Calculated properties

[SevenNet-0 (machine-learned potential)] Cs3MnCl5 (space group I4/mcm), neutral Cs vacancy (10-fold site), 36-atom cell, from the pure elements: formation energy = 3.14 eV
[MS0] LaWB₄ (space group Cmmm) (remark: doubtful: it includes the strain energy of another functional's geometry): formation energy = -0.41 eV/atom
[PBEsol] Ba₂AuO₂Br (space group R3̄m): formation energy = -2.06 eV/atom
[AM05] Rh2O3(II)-type Al₂O₃, Pb-for-Al substitution, substituted fraction x = 1/16: calculated widest gap near the Fermi level = 2.591 eV, calculated gap between filled and empty levels = 0.000 eV [observed: undoped Al2O3 (α (sapphire), R-3c): band gap = 8.8 eV]
[HSE06] MoIr₇ (space group Fm3̄m), Ag-for-Ir substitution (next to 12 Ir), substituted fraction x = 1/28 (remark: doubtful: it includes the strain energy of another functional's geometry): substitution energy = 1.62 eV
[PBEsol] Ca₄AlSn₃ (space group I4/mcm): lowest optical phonon at the zone centre (negative if imaginary) = 68.44 cm⁻¹
[HSE06] BaCuO4 (space group P-1): calculated band gap = 2.36 eV
[r²SCAN] Ti3Se4 (space group C2/m), (010) surface, 3.5 Å film: density of states within about 0.2 eV of the Fermi level = 0.843 states/eV per atom
[OFR2] SrCaSi4 (space group I-4m2), Mg substituting for Ca, 1 in 5 (remark: doubtful: it includes the strain energy of another functional's geometry): substitution energy = 2.12 eV
[r²SCAN] Ca₃Ag₂Zn₂P₄ (space group P3̄m1), La-for-Ca substitution (next to 3 Ag, 6 P and 3 Zn), substituted fraction x = 1/9: lattice constant a = 4.231 Å, lattice constant c = 14.47 Å, mean distance from the doped site to its 12 nearest neighbours = 3.193 Å, change in volume per atom = 0.639 %
[r²SCAN] Ti₆Ga₂P (space group P6̄2m), Ge-for-Ga substitution, substituted fraction x = 1/6: lattice constant a = 6.923 Å, lattice constant c = 3.434 Å, mean distance from the doped site to its 9 nearest neighbours = 2.691 Å, change in volume per atom = -0.254 %
[PBEsol] Hf2RuAl3 (space group R-3m), neutral Al vacancy, 24-atom cell: density of states within about 0.4 eV of the Fermi level = 0.829 states/eV per atom
[LDA] RbKCu₂H₄ (space group F4̄3m): formation energy = -0.25 eV/atom
[N12] Mg2Zn2Al (space group P4/mbm): formation energy = 0.00 eV/atom
[PBEsol] InAl₃AsSb₃ (space group P1), Se-for-As substitution, substituted fraction x = 1/4 (remark: doubtful): substitution energy = 0.20 eV
[HSE06] HgZnS₂ (space group Pm), neutral Zn antisite on the Hg site (site 3 of 3), 24-atom supercell, referenced to the pure elements (remark: doubtful: it includes the strain energy of another functional's geometry): formation energy = -1.56 eV
[PBEsol] MgZn₃Se₃Te (space group R3m), (112̄0) facet, d_slab = 6.2 Å: calculated band gap = 1.98 eV
[HSE06] ZrCo3B2 (space group R-3m), Ta substituting for Zr (site 1 of 2), 1 in 6: density of states within about 0.4 eV of the Fermi level = 0.282 states/eV per atom
[r²SCAN] Rb₈SeSTe₂ (space group P2/m) (remark: doubtful): hole mass (harmonic mean over directions) = 2.756 m_e
[EAM (force field)] Au₃Ag (space group Cmmm): volume = 16.9 Å³/atom
[HSE06] WZ InAs, Cd-for-In substitution, substituted fraction x = 1/18: calculated widest gap near the Fermi level = 0.375 eV, calculated gap between filled and empty levels = 0.000 eV [observed: InAs (wurtzite, P63mc): band gap = 0.44 eV (nanostructure, 300 K, polarized photocurrent spectroscopy)]
[AM05] pyrite-type RuO₂, vanadium-for-Ru substitution, substituted fraction x = 1/8: substitution energy = -3.21 eV
[HSE06] AgLiCdSiSe₂S₂ (space group P1): formation energy = -0.77 eV/atom
[HISS] InGaSSe (space group P3m1), sheet, 1 layer (remark: doubtful): ionization potential = 6.79 eV